Calculations on tetragonal Bi2O2Se (I4/mmm) (+3% (100) biaxial strain, out-of-plane dimension fixed) with GGA-PBEsol (remark: without LO-TO splitting) yield a highest Γ-point phonon frequency of 404 1/cm.
With GGA-PBEsol, we obtain for orthorhombic AuAgO2 (Pmna) a mass density of 9.621 g cm⁻³, an avg. NN distance rNN of 2.076 Å, an a-axis length of 5.354 Å, a unit-cell parameter b of 5.232 Å, a c of 4.151 Å and a mean distance d_avg of the 4 nearest atoms from the Au site of 2.004 Å.
With HSE06 hybrid DFT, we obtain for orthorhombic MgPb2Sn2Te5 (Imm2) a calculated lowest direct band-gap energy E_dir of 0.905 eV.
Calculations on tetragonal MgPd5Al4 (P4/mmm) with PET-OMat-S (machine-learned potential) yield a Hill shear modulus of 44.49 GPa, an E_VRH of 119.6 GPa, an elastic modulus C11 of 160.1 GPa, an elastic modulus C12 of 114.8 GPa, an elastic modulus C13 of 112.8 GPa and an elastic modulus C33 of 151.7 GPa.
With HSE06 hybrid DFT, we obtain for tetragonal Fr2WOCl5 (I4mm) (under 8 GPa pressure) a DOS near EF (about ±0.2 eV) of 0.314 states/eV per atom.
Calculations on Au3VSe4 (P-43m) (-0.75% biaxial strain in the (110) plane) with r2SCAN meta-GGA yield an E(ε) − E(0) of 0.528 meV atom⁻¹ and a ⟨σ∥⟩ (tension positive) of -0.411 GPa.
Calculations on tetragonal Zr2Ti2BiSb (I4mm) with PET-OMAD-S (machine-learned potential) yield a Hill shear modulus of 38.22 GPa, an E_VRH of 102.6 GPa, an elastic modulus C11 of 135.9 GPa, an elastic modulus C12 of 96.97 GPa, an elastic modulus C13 of 84.76 GPa and an elastic modulus C33 of 169.5 GPa.
Calculations on orthorhombic HgZn3SeTe3 (Amm2) with r2SCAN meta-GGA yield a wavenumber of the lowest-lying optical phonon at the Brillouin zone centre (negative if imaginary) of 19.70 1/cm, an orientation-averaged phonon thermal conductivity at 300 K of 2.060 W/(m·K) and an isotropic average of the lattice thermal conductivity tensor at 300 K in the absence of isotopic disorder of 2.091 W/(m·K).
With PBEsol+DMFT, we obtain for trigonal TaMoSiC3 (P3m1) a calculated band gap of 0.00 eV.
Calculations on tetragonal W2NbAl (P42/mmc) with r2SCAN meta-GGA yield a mass density of 12.71 g cm⁻³, an avg. NN distance rNN of 2.584 Å, an a-axis length of 5.060 Å, a c of 4.976 Å and a mean distance d_avg of the 2 nearest atoms from the Nb site of 2.488 Å.
With GGA-PBEsol, we obtain for tetragonal Ag2CuTaTe4 (P-42m) a calculated lowest direct band-gap energy E_dir of 1.601 eV.
Calculations on trigonal Mg2SiO4 (P-3m1) with GGA-PBEsol yield a volume of 10.5 Å³/atom. In experiments on Mg2SiO4 (Pnma), the volume is 10.37 Å³/atom (diffraction).
Calculations on tetragonal Mg2ScSn (P4/mmm) (-1.2% equibiaxial strain in (001)) with CHGNet 0.3.0 (machine-learned potential) yield a wavenumber of the lowest-lying optical phonon at the Brillouin zone centre (negative if imaginary) of 34.99 1/cm.
Calculations on monoclinic Ca2SnGeSe4 (P2/m) (-2.25% equibiaxial strain in (001)) with DD-PBE0 yield a calculated band gap of 1.54 eV.
With SevenNet-l3i5 (machine-learned potential), we obtain for cubic Cr2Rh (Fd-3m) a polycrystalline longitudinal elastic wave velocity vl of 6.219 km s⁻¹, a polycrystalline transverse sound velocity of 3.025 km s⁻¹ and a ΘD (elastic) of 432.2 K.
With SevenNet-0 (machine-learned potential), we obtain for tetragonal Ca4HgO5 (I4/m) a volume of 14.3 Å³/atom.
With GGA-PBEsol, we obtain for Rb2MoH4Br2 (I4/mmm) a ΔHf of -0.30 eV per atom.
Calculations on trigonal Na2SrO2 (P-3m1) with mBEEF yield a volume of 15.1 Å³/atom.
Calculations on monoclinic ScBiO4 (C2/c) (using the YBiO4 cell parameters) with PET-OMat-S (machine-learned potential) yield a wavenumber of the lowest-lying optical phonon at the Brillouin zone centre (negative if imaginary) of 86.05 1/cm.
Calculations on KHI2 (I4/mcm) with HSE06 hybrid DFT yield an elastic modulus C13 of 4.19 GPa, an elastic modulus C33 of 11.99 GPa, an elastic modulus C44 of 3.12 GPa, a Hill-averaged Poisson ratio of 0.277, a polycrystalline longitudinal elastic wave velocity vl of 2.143 km s⁻¹ and a polycrystalline transverse sound velocity of 1.190 km s⁻¹.
Calculations on tetragonal Ag2CuSnS4 (I-4) with r2SCAN meta-GGA yield a basal-plane ρe-ph at 300 K of 57.41 μΩ-cm, an e-ph resistivity at 300 K (I ∥ c) of 60.35 μΩ-cm, a λe-ph of 0.300 and an electronic mean free path at T = 300 K of 5.061 nm.
Calculations on ZnIn2GeN4 (I-42m) with DFT-LDA yield a volume of 13.1 Å³/atom.
With r2SCAN meta-GGA, we obtain for monoclinic Ag5AlF8 (C2/m) an average electron effective mass of 0.53 m_e.
With MACE-MPA-0 (machine-learned potential), we obtain for cubic TiMnRhGe (F-43m) (+1.6% (001) biaxial strain, out-of-plane dimension fixed) (remark: without LO-TO splitting) a highest Γ-point phonon frequency of 228 1/cm.
With GGA-PBEsol, we obtain for hexagonal HfPtNiGa (P-6m2) a room-temperature resistivity of 22.7 μΩ-cm.
With rVV10, we obtain for tetragonal WNi6Sn (P4/mmm) a volume of 12.8 Å³/atom.
Calculations on orthorhombic Sr2Zn2Al (Immm) with r2SCAN meta-GGA yield a DOS near EF (about ±0.2 eV) of 0.549 states/eV per atom.
With PBEsol+D3(BJ), we obtain for CaMgAsCl (R-3m) (remark: doubtful: it relaxed to a cell whose proportions differ from the given one's by over 8%) a volume of 22.7 Å³/atom.
With GGA-PBEsol, we obtain for trigonal CdZn5S3Te3 (P3m1) a ΔHf of -0.49 eV per atom.
Calculations on tetragonal B3N2As (I-4m2) with DD-r2SCANH yield a calculated lowest direct band-gap energy E_dir of 2.097 eV.
Calculations on cubic Nb2MoRu (Fm-3m) with GGA-PBEsol yield a λe-ph of 0.300 and an electronic mean free path at T = 300 K of 13.87 nm.
With HISS, we obtain for delafossite CuInO2 (R-3m) (+2.4% shear strain between [11-20] and [1-100]) (remark: without LO-TO splitting) a highest Γ-point phonon frequency of 705 1/cm. Measurements on unstrained CuInO2 (3-layer polytype, R-3m) find a highest zone-centre phonon of 678 cm⁻¹ (powder, Raman).